Simulation summary

According to PET-OMAD-S+D3(BJ) (machine-learned potential), rhombohedral PbSnAs2 [#160] has a frequency of the lowest Γ-point optical mode (negative values denote imaginary frequencies) of 23.79 cm-1.

According to PBE, a 2D sheet of SnSSe (remark: without LO-TO splitting) has a highest-frequency Γ mode without LO–TO splitting of 321 cm-1.

According to rVV10, monoclinic SnHgSeTe [#6] has a ΔH_f of -0.2 eV per atom.

At the MS2 level, tetragonal GeZnO2 [#99] shows a calculated E_g of 1.5 eV.

At the PBE level, cubic magnesium telluride [#216] shows a bulk modulus of 34 GPa.

At the PET-MAD-S 1.6 (machine-learned potential) level, MgCd2ZnS4 [P3m1] shows a frequency of the lowest Γ-point optical mode (negative values denote imaginary frequencies) of 36.67 cm-1.

At the PBE level, half-Heusler YNiBi shows a volume per atom of 23 A^3/atom.

At the PET-OMat-S (machine-learned potential) level, tetragonal TaNiAl2 [#139] shows a shear modulus (VRH average) of 27.41 GPa, a VRH-averaged elastic modulus E of 77.16 GPa, an elastic modulus C11 of 165.2 GPa, an elastic modulus C12 of 122.1 GPa, an elastic modulus C13 of 131.5 GPa and an elastic modulus C33 of 151.9 GPa.

At the vdW-DF-C09 level, hexagonal boron nitride (started as P63/mmc) shows a shear modulus (VRH average) of 105.5 GPa, a VRH-averaged elastic modulus E of 260.5 GPa and a ΔE relative to P-6m2 of 2.66 meV/atom. Experiment gives it a Young's modulus of 33.73 GPa (α, ceramic, 298 K, hot-pressed, perpendicular to pressing direction). Experiment gives BN (cubic, F-43m) a shear modulus of 405 GPa (polycrystal, 298 K).

According to PBEsol+D3(BJ), rhombohedral ScGaO3 [#155] has a conduction-band effective mass of 0.46 m_e.

According to SCAN, cubic TiAgAl2 [#225] has a magnetic moment per atom of 0.4 μB per atom.

According to PBE+D3(BJ), trigonal ordered ZrS0.5Se1.5 [#164] (P-3m1 order with 12% unlike pairs) has a calculated density of 5.268 g/cm³, an average nearest-neighbour interatomic distance of 2.654 angstrom, a length of lattice vector a of 3.713 angstrom and a unit-cell parameter c of 23.83 angstrom.

According to MACE-MPA-0 (machine-learned potential), tetragonal BaPbZr2O6 [#107] (+0.5% uniaxial strain along [100]) has a strain-induced change in total energy of 0.216 meV/atom and a uniaxial stress (+ tensile, − compressive) of 0.902 GPa.

At the LDA level, orthorhombic NbTa5 [#65] shows a calculated density of 15.98 g/cm³, an average nearest-neighbour interatomic distance of 2.815 angstrom, a length of lattice vector a of 3.257 angstrom, a unit-cell edge length b of 13.82 angstrom, a unit-cell parameter c of 4.605 angstrom and an average distance from the Ta site to its 8 nearest neighbors of 2.821 angstrom.

According to PET-OMat-S (machine-learned potential), a 2D sheet of cupric iodide (remark: without LO-TO splitting) has a highest-frequency Γ mode without LO–TO splitting of 184 cm-1.

According to PBE, monoclinic scandia [#12] has a calculated density of 3.456 g/cm³, an average nearest-neighbour interatomic distance of 2.018 angstrom, a length of lattice vector a of 13.16 angstrom, a unit-cell edge length b of 3.288 angstrom, a unit-cell parameter c of 6.330 angstrom and an angle β between the conventional lattice vectors a and c of 104.7 deg. Experimentally, Sc2O3 (body-centred cubic, Ia-3) has a density of 3.864 g/cm³.

According to PBEsol, HfTaN2 [P-6m2] (at 6 GPa) (remark: without LO-TO splitting) has a highest-frequency Γ mode without LO–TO splitting of 685 cm-1.

According to LDA, hexagonal cadmium telluride has a bulk modulus of 46 GPa. Experiment gives CdTe (F-43m) a bulk modulus of 43.7 GPa.

At the PBEsol level, monoclinic In3Al3AsSb5 [#6] shows a ΔH_f of -0.1 eV per atom.

At the MACE-MPA-0 (machine-learned potential) level, rhombohedral ordered ZnSe0.5Te0.5 [#166] (remark: without LO-TO splitting) shows a highest-frequency Γ mode without LO–TO splitting of 152 cm-1.

According to PBEsol, AlN [Fm-3m] has a shear modulus (VRH average) of 228.4 GPa, a VRH-averaged elastic modulus E of 531.6 GPa and an E − E_WZ of 103.6 meV/atom. In experiments on AlN (P63mc), the shear modulus is 137 GPa (ceramic, 298 K). In experiments on AlN (hexagonal, P63mc), the Young's modulus is 310 GPa.

According to GW (G₀W₀@PBE), CaCN2 [R-3m] (+4.5% shear strain between [0001] and [1-100]) has a calculated E_g (direct) of 6.123 eV.

At the PET-OMAD-S (machine-learned potential) level, tetragonal CuGaBTe4 [#82] shows a frequency of the lowest Γ-point optical mode (negative values denote imaginary frequencies) of 61.32 cm-1.

According to PBE, monoclinic BaGa2As2 [#14] has a calculated E_g of 1.1 eV.

At the PBEsol+D3(BJ) level, tetragonal CaSnO2 [#99] (on the lattice of PbSnO2) shows a calculated E_g (direct) of 1.765 eV.

According to MACE-MPA-0 (machine-learned potential), CoPd2NiGe4 [Pm] (-1.5% biaxial strain in the (001) plane, other dimensions held) has a strain-induced change in total energy of 6.157 meV/atom and an average in-plane stress (tensile positive) of -4.602 GPa.

According to LDA, tetragonal RbMn2AsSe [#119] (remark: not the ground state) has a magnetic moment per atom of 1.6 μB per atom.

According to GLLB-SC, cubic potassium cadmium fluoride [#221] (remark: doubtful) has a directionally averaged hole effective mass (harmonic mean) of 0.961 m_e.

According to PBE+SOC, RuTi [Pm-3m] (on the lattice of RuZr) has an electronic DOS in a window of about ±0.2 eV centered on the Fermi energy of 0.287 states/eV per atom and an average Fermi velocity of 5.168 10⁵ m/s.

At the LDA level, high-temperature clinoenstatite (MgSiO3) [C2/c] shows a calculated E_g of 4.8 eV. When MgSiO3 (enstatite, Pbca) is measured, the band gap is 8.8 eV (300 K, normal-incidence specular reflectance).

According to EAM (force field), AuCu2 [P-3m1] (-2% uniaxial strain along [0001]) has a strain-induced change in total energy of 3.716 meV/atom and a uniaxial stress (+ tensile, − compressive) of -4.516 GPa.

At the PBE level, Sr2MnGa3As4 [P2/m] shows a ΔH_f of -0.5 eV per atom.